Compound	Space group	Functional	Result	measured
TlBi2O6	P42/mnm	DFT-r2SCAN	density 9.11 g/cm³; energy above competing phases 37 meV/atom; cohesive energy 3.55 eV/atom; states at Fermi level 0.15 per eV per atom	-
BaSc2F8	Fm-3m	DFT-r2SCAN	centre of the filled Ba p states -7.50 eV	-
InGaS3	Cmc21	DFT-PBE	density 3.67 g/cm³; energy above competing phases 9 meV/atom; cohesive energy 3.45 eV/atom	-
Ca2CoMnO5	Pnma	r²SCAN+U	density 4.17 g/cm³; states at Fermi level 0.054 per eV per atom	-
MnCrF5	C2/c	DFT-PBE	largest atomic moment 4.03 μB; magnetisation 0.00 T; lead of parallel spins over the best other order -4 meV per magnetic atom	-
hafnium oxide (HfO2)	I41/acd	r²SCANh	volume 11 Å³ per atom	HfO2 (P21/c): volume 11.53 Å³/atom (diffraction)
Ti3ZnGa3Al3	Amm2	DFT-r2SCAN	shear modulus 79 GPa; Young's modulus 194 GPa	-
MnRh2Al4	R-3m	DFT-r2SCAN	largest atomic moment 3.47 μB; magnetisation 0.00 T; size of the spin polarisation at Fermi level 0.0 %; lead of parallel spins over the best other order -12 meV per magnetic atom	-